Simulation summary

According to hybrid DFT (HSE06), MoRh₆Ga [P4/mmm] (ε_[100] = -1.2%, uniaxial) has a calculated band gap of 0.00 eV.
At the DFT (PBEsol) level, W3Ir [Pm-3n] (on the lattice of V3Ir) shows a calculated band gap of 0.00 eV. When unstrained W3Ir (phase not stated) is measured, the band gap is 0 eV (a metal, no gap).
At the DFT (LDA) level, double perovskite Sr₂CuWO₆ shows a calculated band gap of 0.00 eV.
According to HSEsol, Sn6PdSe2 [P-62m] has a calculated band gap of 0.00 eV.
At the r2SCAN+D3(BJ) level, C6H6N4O2 [P-1] (-1.5% biaxial strain in the (001) plane) shows a calculated band gap of 2.64 eV.
According to DFT (r2SCAN), ScAl2 [P6/mmm] has a calculated band gap of 0.00 eV. As measured, ScAl2 (C15 (Cu2Mg type), Fd-3m) has a band gap of 0 eV (a metal, no gap).
At the r2SCAN+SOC level, Nb10PdPt [C2/m] shows a calculated band gap of 0.00 eV.
According to hybrid DFT (HSE06), ZnAl₂SiN₄ [I4̄2m] has a calculated band gap of 4.54 eV.
At the GW (G0W0@r2SCAN) level, CdZn3Se3Te [Imm2] shows a calculated band gap of 1.64 eV.
According to AM05, TiPdHg₂ [P4/mmm] (remark: not the ground state) has a calculated band gap of 0.00 eV.
According to DFT (PBEsol), ordered Cd₀.₅Hg₀.₅Se [P4/mmm] (under an applied pressure of 1 GPa) has a calculated band gap of 0.00 eV.
At the hybrid DFT (HSE06) level, MgCu₂TiTe₄ [I4̄2m] shows a calculated band gap of 1.36 eV.
According to DFT (LDA), MgSc2Fe [P4/mmm] (-1% biaxial strain in the (001) plane) has a calculated band gap of 0.00 eV.
According to hybrid DFT (HSE06), Lu2MoWN6 [R3] has a calculated band gap of 2.29 eV.
According to DFT (PBEsol), RuRhCo [P3m1] has a calculated band gap of 0.00 eV.
According to DFT (r2SCAN), PdTe [F4̄3m] has a calculated band gap of 0.00 eV. Experimentally, PdTe (P63/mmc) has a band gap of 0 eV (a metal, no gap).
According to DFT (r2SCAN), Co₄CuIn₃ [P3m1] has a calculated band gap of 0.00 eV.
According to DFT (PBEsol), hexagonal Rb₂MnF₆ (ISPIN = 1) has a calculated band gap of 0.00 eV.
According to hybrid DFT (HSE06), SiO2 [P6322] (-2.4% uniaxial strain along [0001], other dimensions held) has a calculated band gap of 7.30 eV. Experimentally, unstrained SiO2 (amorphous, fused silica) has a band gap of 9.0 eV (298 K).
At the DFT (r2SCAN) level, BaPbRuGe2 [I4mm] shows a calculated band gap of 0.00 eV.
At the OFR2 level, CsNdO₂ [R3̄m] shows a calculated band gap of 0.00 eV.
According to DFT (r2SCAN), Cu2B2SSe3 [P1] (C2 order with 50% unlike pairs) has a calculated band gap of 1.67 eV.
According to PBE0, chalcopyrite CuGaTe₂ (ε_[100] = +3%, uniaxial) has a calculated band gap of 1.84 eV. In experiments on unstrained CuGaTe2 (chalcopyrite, I-42d), the band gap is 1.23 eV.
According to hybrid DFT (HSE06), PbO₂ [I4₁/amd] (+2% (100) biaxial strain) (remark: doubtful) has a calculated band gap of 0.59 eV. Experiment gives unstrained PbO2 (β, P42/mnm) an optical gap of 1.7 eV.
According to DFT (PBEsol), ordered Sr₀.₅Ba₀.₅O₂ [C2/m] has a calculated band gap of 2.32 eV.
At the rVV10 level, L12 PuAl₃ (+1.5% (001) biaxial strain) shows a calculated band gap of 0.00 eV.
At the SOGGA level, Sc8AlInBi2N4 [Imm2] shows a calculated band gap of 0.00 eV.
According to TPSSh, ordered PbHgS₀.₅Te₁.₅ [P3m1] (at the lattice parameters of Cd₂Hg₂STe₃) has a calculated band gap of 0.41 eV.
According to OFR2, FeCu8 [I4/mmm] has a calculated band gap of 0.00 eV.
According to BLYP, AgCu4NiSn2 [Pm] (+2% biaxial strain in the (010) plane, other dimensions held) has a calculated band gap of 0.00 eV.
At the hybrid DFT (HSE06) level, CsHBr2 [I4/mcm] (+1.5% shear strain between [110] and [001]) shows a calculated band gap of 5.66 eV.
At the BEEF-vdW level, Mg₈Pt₄Pd₂ZnAu [P2/m] shows a calculated band gap of 0.00 eV.